compound  space group  system  theory  volume [Å3/atom]  measured
chalcopyrite lithium indium diselenide  -  -  PBEsol  25.8  -
ordered Mg<sub>0.5</sub>Zn<sub>0.5</sub>WO<sub>4</sub>  P2, no. 3  -  PBEsol  11.0  -
YTiCoNi  Pmc2<sub>1</sub>, no. 26  -  SevenNet-0 (machine-learned potential)  16.8  -
ordered Mg<sub>0.5</sub>Zn<sub>0.5</sub>Te  P3m1, no. 156  +1.6% biaxial strain in the (0001) plane  CHGNet 0.3.0 (machine-learned potential)  32.2  -
B3P2As  I-4m2  -1% uniaxial strain along [100]  PBEsol  12.1  -
rock-salt CaS  Fm-3m  -  PET-OMat-S (machine-learned potential)  23.4  volume 23.03 Å³/atom (diffraction)
Ga<sub>2</sub>NAs  P3m1, no. 156  -  PET-MAD-S 1.6 (machine-learned potential)  16.6  -
Ba<sub>2</sub>AlTaO<sub>6</sub> (barium aluminum tantalate)  P4/mmm, no. 123  +1% biaxial strain in the (001) plane  PBEsol  13.0  -
AuSn<sub>3</sub>  Pm-3m, no. 221  -  PBEsol  24.0  -
calcite-type InBO3  R-3c  -1% biaxial strain in the (0001) plane  PET-MAD-S 1.6 (machine-learned potential)  10.4  unstrained InBO3 (R-3c): volume 10.36 Å³/atom (296 K, diffraction)
SnSi<sub>5</sub>Ge<sub>6</sub>  P-4m2, no. 115  -  PET-OMAD-S (machine-learned potential)  22.3  -
MnNiAs<sub>2</sub>S<sub>6</sub>  C2, no. 5  -  rev-vdW-DF2  18.6  -